Calculations on CO₂ phase III with rVV10 yield a mean electron effective mass of 0.71 electron masses.
Calculations on tetragonal K₃GaF₆ in I4/m with PBEsol yield a formation energy of -2.82 eV per atom.
In the lab, C4H3BrN2 (P21/c) shows a = 6.137 Å (single crystal, 193 K, single-crystal X-ray diffraction, on the paper's own axes). With r2SCAN+D3(BJ), we obtain for C4H3BrN2 in P21/c (at 2 GPa) a lattice constant a of 5.969 Å, a lattice constant b of 12.05 Å, a lattice constant c of 6.613 Å, a density of 2.444 g/cm³, a mean distance to the nearest neighbour of 1.243 Å and a shortest distance from N to its first shell of neighbours of 1.329 Å.
Calculations on orthorhombic Sn₂GeSi₅ in Ima2 with HSE06 yield a volume of 23.8 Å³ per atom.
Calculations on tetragonal Ca₃Fe₂O₅Br₂ in I4/mmm (on the lattice of Ca3Fe2O5Cl2) with r2SCAN yield a density of states within about 0.4 eV of the Fermi level of 0.190 states/eV per atom, a spin polarisation near the Fermi level of -46.43 % and a largest spin moment on one atom of 3.907 μB.
With PET-MAD-S 1.6 (machine-learned potential), we obtain for orthorhombic Ta₂Si₂CGe₃ in Cmm2 a lowest optical phonon at the zone centre (negative if imaginary) of 34.47 cm⁻¹.
Calculations on orthorhombic TiNbAl₆ in Cmmm with PET-OMAD-S (machine-learned potential) yield a formation energy of -0.41 eV per atom.
With PET-OMAD-S (machine-learned potential), we obtain for tetragonal SrCaB₄C₄ in P4/mcc a formation energy of -0.33 eV per atom.
With PBEsol, we obtain for rhombohedral B₅NAs₂Sb₂ in R3m a density of states within about 0.2 eV of the Fermi level of 0.060 states/eV per atom.
Calculations on trigonal Ga₃Se₂S in P3m1 (-0.75% biaxial strain in the (0001) plane) with r2SCAN+D3(BJ) yield a calculated smallest direct gap of 1.643 eV.
With PET-OMat-S (machine-learned potential), we obtain for rhombohedral Cu₅Ge in R32 (+0.75% uniaxial strain along [11-20]) a volume of 12.4 Å³ per atom.
As measured, CoCl2 (R-3m) has an ordered moment of 3.1 μB (rhombohedral, for Co, neutron diffraction). With MS2, we obtain for CdCl2-type CoCl₂ a largest spin moment on one atom of 2.544 μB.
Calculations on MnHfF6 in R-3 with MACE-MPA-0 (machine-learned potential) (remark: doubtful) yield a shear modulus (Hill average) of 24.23 GPa, a Young's modulus (Hill average) of 66.48 GPa, an elastic constant C11 of 179.8 GPa, an elastic constant C12 of 39.79 GPa, an elastic constant C44 of 9.62 GPa and a Poisson's ratio (Hill average) of 0.372.
Calculations on IrCu3 in C2/m (-1% biaxial strain in the (001) plane) with PET-MAD-S 1.6 (machine-learned potential) yield a volume of 12.2 Å³ per atom.
With WC, we obtain for orthorhombic Cr₃Rh₁₃ in Amm2 a density of states within about 0.4 eV of the Fermi level of 1.149 states/eV per atom, a spin polarisation near the Fermi level of 11.48 % and a largest spin moment on one atom of 1.559 μB.
Calculations on tetragonal SnH₈ in I-4m2 (at 1 GPa) with HSE06+D3 yield a density of 2.022 g/cm³, a mean distance to the nearest neighbour of 1.277 Å and a mean distance from the Sn site to its 4 nearest neighbours of 1.702 Å.